Crystal; Space group; Case; Functional; Remark; Result; experiment
AlScN2; C2/m; -3% biaxial strain in the (100) plane; DFT (r2SCAN); -; "lattice constant a 15.85 Å; cell length b 2.942 Å; lattice constant c 5.128 Å; mass density 4.390 g/cm³; average nearest-neighbor distance ⟨d_NN⟩ 2.076 Å; d_min(Al–first shell) 2.015 Å"; -
AgAl3As2Te2; P-4m2, no. 115; biaxially strained by -0.8% in the (100) plane; r2SCAN+D3(BJ); -; computed bandgap 1.11 eV; -
In4Sb3Bi; P-43m; +1.5% biaxial strain in the (001) plane; DFT (PBEsol); -; volume per atom 35.9 A^3/atom; -
cesium thallium oxide (CsTlO2); R-3m, no. 166; biaxially strained by -1.5% in the (0001) plane; DFT (r2SCAN); -; volume per atom 17.9 A^3/atom; -
intermetallic MgY4Ga3; P4/mmm, no. 123; -; AM05; doubtful: it includes the strain energy of another functional's geometry; ΔH_f -0.51 eV per atom; -
Y2CBr2; R-3m; +1.2% shear strain between [11-20] and [0001]; DFT-LDA; -; lowest optical phonon frequency at Γ (imaginary shown as negative) 81.67 cm-1; -
Cs2TeBr4I2; C2/m, no. 12; -; DFT (PBEsol); doubtful: it relaxed to a cell whose proportions differ from the given one's by over 8%; "transverse sound velocity v_t of the polycrystalline aggregate 1.133 km s⁻¹; Debye characteristic temperature from elastic data 111.2 K"; -
ordered SrCdSi0.25Ge0.75; I4mm, no. 107; -; r2SCAN+SOC; -; volume per atom 26.2 A^3/atom; -
Ga2AlP2As; Cm, no. 8; -; DFT (r2SCAN); without LO-TO splitting; maximum zone-center phonon frequency (no LO-TO splitting) 436 cm-1; -
MgAl2GeO6; R3, no. 146; -; DFT (r2SCAN); -; CBM effective mass 0.42 m₀; -
RhSn2; I4/mcm; +1% biaxial strain in the (001) plane; AM05; -; "near-Fermi-level density of states (DOS, window half-width ≈ 0.2 eV) 0.394 states/eV per atom; E_strained − E_unstrained 2.649 meV per atom; mean biaxial stress (tension positive) 2.410 GPa"; -
BaAg2Sn3; P6/mmm; -; hybrid DFT (HSE06); -; volume per atom 27.1 A^3/atom; -
Ba2AlNbO6; Fm-3m; -; SevenNet-l3i5 (machine-learned potential); -; ΔH_f -2.88 eV per atom; -
intermetallic YZrPt4Al2; P-6m2, no. 187; -; v2-sregTM; -; near-Fermi-level density of states (DOS, window half-width ≈ 0.2 eV) 0.568 states/eV per atom; -
Sr2GeTe5; Cm, no. 8; -; DFT (PBEsol); -; volume per atom 33.2 A^3/atom; -
barium tin sulfide (Ba2SnS4); P2_1/m, no. 11; -; DFT (PBEsol); -; incompressibility 31 GPa; -
intermetallic Ta6PtAg; Pm-3, no. 200; -; r2SCAN+rVV10; doubtful: the average over energy may be far from the value at the Fermi level itself, and can even change the other way; near-Fermi-level density of states (DOS, window half-width ≈ 0.2 eV) 1.058 states/eV per atom; -
B2 ScZn; Pm-3m; -; LDA+SOC; -; volume per atom 17.3 A^3/atom; volume 18.80 Å³/atom (diffraction)
cubic double perovskite Sr2AlNbO6; -; [111] axis strained uniaxially by +3%; r2SCAN+D3(BJ)+SOC; -; "E_strained − E_unstrained 9.995 meV per atom; σ (uniaxial, tension positive) 9.032 GPa"; -
Ta4NbVN6; P-6; -; MACE-MPA-0 (machine-learned potential); -; "G_VRH 85.17 GPa; Hill-averaged Young's modulus 228.8 GPa; c11 371.0 GPa; c12 231.6 GPa; c13 145.5 GPa; c33 408.8 GPa"; -
Ag; -; biaxially strained by -1.5% in the (111) plane; DFT (PBEsol); doubtful; E_strained − E_unstrained 5.006 meV per atom; -
SrNiAuCd; R3m; +4.5% biaxial strain in the (11-20) plane; TASK; -; computed bandgap 0.00 eV; -
ordered Cd0.25Zn0.75Te; P-4m2, no. 115; biaxially strained by +0.8% in the (001) plane; DFT-LDA; -; volume per atom 29.5 A^3/atom; -
cobalt indium oxide (CoInO4); P2_1/c, no. 14; -; DFT (PBEsol); without LO-TO splitting; maximum zone-center phonon frequency (no LO-TO splitting) 683 cm-1; -